Formula  Space group  System  Method  Calculated E_gap [eV]  lab value
GaInScN3  #156  -  PBEsol0  3.5  -
hexagonal Li3P  P63/mmc  -  HSEsol  1.2  -
InNaSe2  #166  under an applied pressure of 4 GPa  DFT-PBEsol  1.0  -
diberyllium carbide  #225  -  DFT-PBEsol  1.1  -
ScInSi2O7  C2  -  HSEsol  5.4  -
AlCo2Nb  #123  in the unit cell of NbRu2Al  DFT-PBEsol  0.0  -
half-Heusler hafnium nickel stannide  -  -  DFT (LDA)  0.4  band gap 0.22 eV (half-Heusler, approximate, undoped)
In2Ti  #139  -  r2SCAN+SOC  0.0  -
Al2GaNP2  #156  -0.75% (0001) biaxial strain  PBE0  1.6  -
SnSi2  #119  -  HSE03  0.6  -
L21 AlNi2Hf  -  -  WC  0.0  band gap 0 eV (a metal, no gap)
rutile germanium oxide  -  +0.5% (001) biaxial strain  PBE0  4.3  unstrained GeO2 (rutile, P42/mnm): band gap 4.6 eV